* hexagonal close-packed yttrium: PBEsol average volume per atom 31 Å^3/atom [observed: volume = 33.79 Å³/atom (diffraction)]
* Sn<sub>2</sub>S<sub>3</sub>Se (space group R-3m): PET-OMAD-S (machine-learned potential) average volume per atom 24 Å^3/atom
* MnIr<sub>3</sub>Si<sub>4</sub> (space group R3): PET-OMat-S (machine-learned potential) average volume per atom 14 Å^3/atom
* GeSc2Te4 (space group I-4m2): PET-OMAD-S (machine-learned potential) average volume per atom 28 Å^3/atom
* MgZnSSe (space group P3m1): PET-MAD-S 1.6 (machine-learned potential) average volume per atom 23 Å^3/atom
* rock-salt rubidium chloride (space group Fm-3m): CHGNet 0.3.0 (machine-learned potential) average volume per atom 37 Å^3/atom [observed: volume = 35.60 Å³/atom (diffraction)]
* CsKSBr3I3 (space group R3m): PBEsol average volume per atom 35 Å^3/atom
* wurtzite magnesium telluride: PBE average volume per atom 34 Å^3/atom [observed: volume = 33.00 Å³/atom (diffraction)]
* Cu<sub>4</sub>Zn<sub>2</sub>HfTiSe<sub>8</sub> (space group C2): PET-MAD-S 1.6 (machine-learned potential) average volume per atom 22 Å^3/atom
* CsLi3S2 (space group P-3m1): PBE average volume per atom 34 Å^3/atom
* MgZnCd<sub>4</sub>O<sub>6</sub> (space group Cm): PBEsol average volume per atom 15 Å^3/atom
* SnSi<sub>3</sub>Ge<sub>4</sub> (space group P-43m): PET-MAD-S 1.6 (machine-learned potential) average volume per atom 23 Å^3/atom
* Hg2SSe (space group P3m1): PET-OMAD-S (machine-learned potential) average volume per atom 27 Å^3/atom
* Mg3NiO4 (space group Pm-3m): LDA (remark: not the ground state) average volume per atom 9 Å^3/atom
* Cd<sub>4</sub>Te<sub>3</sub>S (space group P-43m): PBEsol+D3(BJ) average volume per atom 31 Å^3/atom
* SnCrO<sub>4</sub> (space group Cmmm): PBEsol average volume per atom 11 Å^3/atom